| Crystal | Space group | System | measured | Functional | Result |
|---|---|---|---|---|---|
| Mg2Ga2S5 | - | sheet, two layers, parallel, S over S | - | HSE06+D3 | lattice constant a 3.684 Å; mean distance to the nearest neighbour 2.337 Å; height between the outermost atoms 27.91 Å; spacing of the two layers' centres 15.89 Å |
| MoNTa | P4/nmm | - | a = 3.081, c = 7.8 Å (Z phase, filled θ-CuTi type) | DFT-r2SCAN | lattice constant a 3.081 Å; lattice constant c 7.831 Å; density 12.99 g/cm³; mean distance to the nearest neighbour 2.196 Å; mean distance from Mo to its nearest neighbour 2.191 Å |
| Cu3AsS4 | P-43m | - | Cu3AsS4 (enargite, Pmn21): density 4.4 g/cm³ (X-ray cell) | DFT-r2SCAN | lattice constant a 5.256 Å; density 4.504 g/cm³; mean distance to the nearest neighbour 2.273 Å; mean distance from S to its 4 nearest neighbours 2.276 Å |
| Sr2Pd4ZnGe3 | P-4m2 | - | - | DFT-r2SCAN | lattice constant a 4.424 Å; lattice constant c 10.06 Å; density 7.456 g/cm³; mean distance to the nearest neighbour 2.693 Å; mean distance from Pd to its 4 nearest neighbours 2.540 Å |
| CsGdS2 | R-3m | - | a = 4.117, c = 24.041 Å (293 K, diffraction) | DFT-PBEsol | lattice constant a 4.081 Å; lattice constant c 23.77 Å; density 5.146 g/cm³; mean distance to the nearest neighbour 2.938 Å; mean distance from S to its 3 nearest neighbours 2.772 Å |
| NdSeF | P4/nmm | - | a = 4.02 Å (powder XRD) | DFT-PBEsol | lattice constant a 3.993 Å; lattice constant c 7.027 Å; density 7.179 g/cm³; mean distance to the nearest neighbour 2.670 Å; mean distance from Se to its 13 nearest neighbours 3.205 Å |
| HgSbAs | R3m | - | - | DFT-PBEsol | lattice constant a 3.891 Å; lattice constant c 17.89 Å; density 8.440 g/cm³; mean distance to the nearest neighbour 2.834 Å; mean distance from Sb to its 3 nearest neighbours 2.727 Å |
| Ir5W | Cmmm | - | - | DFT-PBEsol | lattice constant a 3.856 Å; lattice constant b 11.50 Å; lattice constant c 3.870 Å; density 22.15 g/cm³; mean distance to the nearest neighbour 2.685 Å; mean distance from Ir to its 12 nearest neighbours 2.729 Å |
| Si2V | I4/mmm | - | Si2V (hexagonal, P6222): density 4.5 g/cm³ | DFT-r2SCAN | lattice constant a 3.120 Å; lattice constant c 7.747 Å; density 4.716 g/cm³; mean distance to the nearest neighbour 2.548 Å; mean distance from V to its 10 nearest neighbours 2.558 Å |
| NbPt | Pmma | - | - | DFT-r2SCAN | lattice constant a 4.630 Å; lattice constant b 2.784 Å; lattice constant c 5.033 Å; density 14.75 g/cm³; mean distance to the nearest neighbour 2.784 Å; mean distance from Pt to its 12 nearest neighbours 2.840 Å |
| Ca2InIr2 | Immm | - | - | DFT-r2SCAN | lattice constant a 4.301 Å; lattice constant b 5.841 Å; lattice constant c 8.796 Å; density 8.707 g/cm³; mean distance to the nearest neighbour 2.769 Å; mean distance from Ir to its 3 nearest neighbours 2.648 Å |
| RhIn2 | Fm-3m | - | - | DFT-r2SCAN | lattice constant a 6.331 Å; density 8.706 g/cm³; mean distance to the nearest neighbour 2.741 Å; mean distance from Rh to its 8 nearest neighbours 2.741 Å |
| Au2Sn2Sr | P4/nmm | - | - | DFT-r2SCAN | lattice constant a 4.691 Å; lattice constant c 11.44 Å; density 9.482 g/cm³; mean distance to the nearest neighbour 2.900 Å; mean distance from Sr to its 16 nearest neighbours 3.639 Å |
| CuMoTi | P4/nmm | - | - | DFT-r2SCAN | lattice constant a 3.139 Å; lattice constant c 8.817 Å; density 7.927 g/cm³; mean distance to the nearest neighbour 2.625 Å; mean distance from Mo to its 14 nearest neighbours 2.886 Å |
| scheelite-type CaMoO4 | I41/a | - | a = 5.226, c = 11.43 Å (scheelite, 298 K, X-ray diffraction), density 4.25 g/cm³ | DFT-r2SCAN | lattice constant a 5.236 Å; lattice constant c 11.39 Å; density 4.253 g/cm³; mean distance to the nearest neighbour 1.891 Å; mean distance from Mo to its 4 nearest neighbours 1.780 Å |
| EuFLiTe | P4/nmm | - | - | DFT-PBEsol | lattice constant a 4.207 Å; lattice constant c 9.359 Å; density 6.126 g/cm³; mean distance to the nearest neighbour 2.614 Å; mean distance from F to its 4 nearest neighbours 2.492 Å |
| Nb2CrRh | P4/mmm | - | - | DFT-r2SCAN | lattice constant a 3.110 Å; lattice constant c 6.311 Å; density 9.270 g/cm³; mean distance to the nearest neighbour 2.678 Å; mean distance from Rh to its 14 nearest neighbours 2.921 Å |
| ScCo2Ga2 | I4/mmm | - | - | DFT-r2SCAN | lattice constant a 3.928 Å; lattice constant c 9.602 Å; density 6.775 g/cm³; mean distance to the nearest neighbour 2.440 Å; mean distance from Ga to its 5 nearest neighbours 2.321 Å |
| GaSn2Zr | I4/mmm | - | - | DFT-r2SCAN | lattice constant a 4.271 Å; lattice constant c 9.467 Å; density 7.661 g/cm³; mean distance to the nearest neighbour 3.020 Å; mean distance from Zr to its 12 nearest neighbours 3.132 Å |
| CdMgSe2 | I-42d | - | - | DFT-HSE06 | lattice constant a 6.037 Å; lattice constant c 12.11 Å; density 4.435 g/cm³; mean distance to the nearest neighbour 2.595 Å; mean distance from Mg to its 4 nearest neighbours 2.573 Å |
| Fe4TaZn | F-43m | - | - | DFT-PBEsol | lattice constant a 6.617 Å; density 10.77 g/cm³; mean distance to the nearest neighbour 2.467 Å; mean distance from Fe to its 6 nearest neighbours 2.339 Å |
| antiperovskite Ba3SnO | Pm-3m | - | a = 5.444 Å (single crystal, 295 K, single-crystal XRD) | DFT-r2SCAN | lattice constant a 5.465 Å; density 5.563 g/cm³; mean distance to the nearest neighbour 2.959 Å; mean distance from Ba to its 2 nearest neighbours 2.732 Å |
| MnRh5 | Cmmm | - | - | DFT-PBEsol | lattice constant a 3.768 Å; lattice constant b 11.28 Å; lattice constant c 3.770 Å; density 11.81 g/cm³; mean distance to the nearest neighbour 2.644 Å; mean distance from Rh to its 12 nearest neighbours 2.665 Å |
| Ni3Cu | C2/m | - | - | DFT-PBEsol | lattice constant a 8.176 Å; lattice constant b 2.462 Å; lattice constant c 4.274 Å; density 9.395 g/cm³; mean distance to the nearest neighbour 2.448 Å; β of the conventional cell 100.1 ° |